First-principles data

Task: estimate the r²SCAN result for tetragonal WO3 (P4/ncc, No. 130) (remark: doubtful: it includes the strain energy of another functional's geometry).
Answer: E_form -2.3 eV per atom
In the lab, WO3 (P21/c) shows a formation enthalpy of -842.9 kJ/mol.